Calculated properties

Task: estimate the LDA result for a B-on-C substitution (next to 2 Cr, 3 Ti and 1 V) in CrVTi<sub>4</sub>C<sub>4</sub> (space group P-1, no. 2) (1/12 substitution).
Answer: a-axis lattice constant 2.969 Å, b-axis length 5.141 Å, lattice parameter c 7.216 Å, average distance from the dopant site to its 6 nearest neighbors 2.093 Å and change in average atomic volume 0.653 %

Q: What does PBEsol give for a two-dimensional crystal of ordered Sn<sub>0.5</sub>Si<sub>0.5</sub>S<sub>0.5</sub>Se<sub>1.5</sub>?
A: The a-axis lattice constant is 3.591 Å, the b-axis length is 6.253 Å, the mean distance to the closest neighbouring atom is 2.447 Å, the vertical height h between the lowest and highest atoms is 3.013 Å and the mean nearest-neighbour (NN) distance of selenium for a coordination number of 3 is 2.574 Å.

Q: What does PBE+D3(BJ) give for Fe<sub>2</sub>AsI (space group P4mm, no. 99)?
A: The a-axis lattice constant is 3.584 Å, the mass density is 6.687 g cm⁻³, the mean distance to the closest neighbouring atom is 2.480 Å and the mean interlayer d-spacing is 6.060 Å.

Task: estimate the PBE+D3(BJ) result for a Br-on-S substitution in 1T-NbS<sub>2</sub> ((0001)-oriented, in-plane biaxial strain of +1%, 1 of 18 sites doped).
Answer: a-axis lattice constant 3.350 Å, lattice parameter c 5.800 Å, average distance from the dopant site to its 3 nearest neighbors 2.720 Å and change in average atomic volume 1.645 %

Q: What does PBE give for ordered Sn<sub>1.5</sub>Ge<sub>1.5</sub>N<sub>4</sub> (space group R3, no. 146)?
A: The a-axis lattice constant is 10.18 Å and the lattice parameter c is 6.312 Å.

Q: What does PBEsol give for NaCl-type HfC?
A: The a-axis lattice constant is 4.605 Å.
When HfC (Fm-3m) is measured, a = 4.64 Å (powder, X-ray diffraction).

Q: What does r²SCAN give for HfO2 (space group Pca21)?
A: The a-axis lattice constant is 5.222 Å, the b-axis length is 5.008 Å, the lattice parameter c is 5.036 Å, the mass density is 10.61 g cm⁻³, the mean distance to the closest neighbouring atom is 2.052 Å and the minimum distance between any two atoms is 2.025 Å.
As measured, HfO2 (tetragonal, P42/nmc) has a density of 10.01 g/cm³ (high-temperature phase).

Q: What does PBEsol give for ordered In<sub>0.5</sub>Ga<sub>0.25</sub>Al<sub>0.25</sub>As<sub>0.75</sub>P<sub>0.25</sub> (space group Cm, no. 8)?
A: The a-axis lattice constant is 13.64 Å, the b-axis length is 4.118 Å, the lattice parameter c is 7.122 Å, the mass density is 4.907 g cm⁻³, the mean distance to the closest neighbouring atom is 2.453 Å and the conventional-cell β is 99.89 degrees.

Q: What does PBE give for an In-on-Ga substitution in α-Ga<sub>2</sub>O<sub>3</sub> (space group R-3c, no. 167) (1/16 substitution)?
A: The a-axis lattice constant is 5.094 Å, the lattice parameter c is 13.70 Å, the average distance from the dopant site to its 6 nearest neighbors is 2.161 Å and the change in average atomic volume is 1.879 %.

Task: estimate the r²SCAN result for alpha-PbO2-type SnO<sub>2</sub> (space group Pbcn, no. 60).
Answer: a-axis lattice constant 4.739 Å, b-axis length 5.754 Å, lattice parameter c 5.248 Å, mass density 6.996 g cm⁻³, mean distance to the closest neighbouring atom 2.038 Å and minimum distance between any two atoms 2.038 Å
As measured, it has a = 4.714, b = 5.727, c = 5.214 Å (powder, X-ray diffraction, on the paper's own axes). As measured, SnO2 (cassiterite, P42/mnm) has a density of 6.9 g/cm³ (average for mineral).

Task: estimate the PBEsol result for TaAgO<sub>3</sub> (space group R-3c, no. 167).
Answer: a-axis lattice constant 5.478 Å and lattice parameter c 13.82 Å

Q: What does PBE give for Si substituting for As in NaSn2As2 (space group R-3m) (1 in 14)?
A: The a-axis lattice constant is 4.074 Å, the lattice parameter c is 27.86 Å, the average distance from the dopant site to its 3 nearest neighbors is 2.659 Å and the change in average atomic volume is -0.017 %.

Task: estimate the PBE result for a Se-on-Bi substitution in BiCo<sub>2</sub>Zr<sub>2</sub>Sb (space group R3m, no. 160) (1/4 substitution).
Answer: a-axis lattice constant 4.325 Å, lattice parameter c 21.23 Å, average distance from the dopant site to its 4 nearest neighbors 2.595 Å and change in average atomic volume -1.888 %

Task: estimate the PBE result for AgO4I (space group I-42m).
Answer: a-axis lattice constant 5.209 Å, lattice parameter c 7.576 Å, mass density 4.828 g cm⁻³, mean distance to the closest neighbouring atom 1.911 Å and minimum distance between any two atoms 1.811 Å
Experimentally, AgO4I (I41/a) has a density of 5.57 g/cm³.

Q: What does PBEsol give for β-brass (CuZn) (space group Pm-3m)?
A: The a-axis lattice constant is 2.906 Å, the mass density is 8.722 g cm⁻³, the mean distance to the closest neighbouring atom is 2.517 Å and the minimum distance between any two atoms is 2.517 Å.
In experiments on CuZn (Pm-3m), a = 2.945 Å (CsCl type) and the density is 8.32 g/cm³ (zhanghengite, calculated from X-ray cell).

Q: What does PBEsol give for an As-on-Si substitution (site 4 of 5) in GeSi<sub>5</sub> (space group C2/m, no. 12) (5% As doping)?
A: The a-axis lattice constant is 14.36 Å, the b-axis length is 3.901 Å, the lattice parameter c is 9.188 Å, the average distance from the dopant site to its 4 nearest neighbors is 2.446 Å and the change in average atomic volume is 0.398 %.

Task: estimate the PBEsol result for InSc<sub>5</sub>N<sub>6</sub> (space group C2/m, no. 12).
Answer: a-axis lattice constant 10.54 Å, b-axis length 3.192 Å, lattice parameter c 9.017 Å, mass density 5.130 g cm⁻³, mean distance to the closest neighbouring atom 2.218 Å and conventional-cell β 115.3 degrees

Task: estimate the PBE result for a two-dimensional crystal of ordered In<sub>0.5</sub>Ga<sub>0.5</sub>Te.
Answer: a-axis lattice constant 4.256 Å and vertical height h between the lowest and highest atoms 5.320 Å

Task: estimate the PBEsol result for rock-salt RbH (space group Fm-3m).
Answer: a-axis lattice constant 5.927 Å, mass density 2.759 g cm⁻³, mean distance to the closest neighbouring atom 2.963 Å and mean nearest-neighbour (NN) distance of rubidium for a coordination number of 6 2.963 Å
In the lab, it shows a = 6.05 Å (rock salt) and a density of 2.59 g/cm³ (298 K).

Q: What does r²SCAN+D3(BJ) give for a Te-on-I substitution (site 1 of 2) in beta-BiI (space group C2/m, no. 12) (12.5% Te doping)?
A: The a-axis lattice constant is 14.39 Å, the b-axis length is 4.382 Å, the lattice parameter c is 10.56 Å, the average distance from the dopant site to its 2 nearest neighbors is 2.951 Å and the change in average atomic volume is -2.380 %.

Task: estimate the PBE result for ordered In<sub>0.75</sub>Ga<sub>0.25</sub>N (space group P3m1, no. 156).
Answer: a-axis lattice constant 3.486 Å and lattice parameter c 11.35 Å

Task: estimate the PBE result for a Ti-on-Nb substitution (site 3 of 3) in WNbCN (space group P3m1, no. 156) (11.1% Ti doping).
Answer: a-axis lattice constant 2.961 Å, lattice parameter c 17.17 Å, average distance from the dopant site to its 6 nearest neighbors 2.262 Å and change in average atomic volume -0.436 %

Task: estimate the PBEsol result for a Ta-on-Nb substitution in Nb<sub>2</sub>Ti<sub>2</sub>CN<sub>3</sub> (space group I4/mmm, no. 139) (1/8 substitution).
Answer: a-axis lattice constant 4.331 Å, lattice parameter c 8.615 Å, average distance from the dopant site to its 6 nearest neighbors 2.148 Å and change in average atomic volume 0.017 %

Task: estimate the r²SCAN result for a Cl-on-N substitution (next to 1 Hf, 2 Mo and 3 Ti) in MoTi<sub>2</sub>Hf<sub>3</sub>N<sub>6</sub> (space group Pm, no. 6) (16.7% Cl doping).
Answer: a-axis lattice constant 5.562 Å, b-axis length 3.159 Å, lattice parameter c 8.081 Å, average distance from the dopant site to its 6 nearest neighbors 2.581 Å and change in average atomic volume 10.80 %